Computed values

NaSb (F-43m); PBE+D3; density of states within about 0.2 eV of the Fermi level 1.818 states/eV per atom; mean Fermi velocity 3.261 10⁵ m/s
LiInSi2O6 (Pmm2); MACE-MPA-0 (machine-learned potential) (remark: without LO-TO splitting); highest zone-center phonon 875 cm-1
In2SbBr (P-6m2), at 1.5 GPa; PBE+D3(BJ); calculated band gap 0.00 eV
Cd2Rh (P4/mmm), ε_biax = -0.8% in the (001) plane; PBEsol; lattice constant a 4.480 Å; lattice constant c 3.020 Å; density 8.975 g/cm³; mean distance to the nearest neighbour 2.702 Å; shortest distance from Cd to its first shell of neighbours 2.702 Å; longest distance from Cd to its first shell of neighbours 3.168 Å
AlBiSc2O6 (R3); PBE; electron effective mass 0.90 m_e
Ti (titanium) (Im-3m); PBE; volume 17.2 Å³/atom [experiment: volume 17.68 Å³/atom (298 K, diffraction)]
Au (gold) (Fm-3m); r2SCAN; density 18.61 g/cm³; mean distance to the nearest neighbour 2.918 Å; lattice constant a 4.127 Å; mean distance from the Au site to its 12 nearest neighbours 2.918 Å [experiment: density 19.3 g/cm³ (native gold), a = 4.079 Å (cubic, 300 K)]
PtSn4-type Sn4Ir, ε_biax = -1.5% in the (001) plane; r2SCAN; volume 22.9 Å³/atom [experiment: unstrained Sn4Ir (I41/acd): volume 22.66 Å³/atom (diffraction)]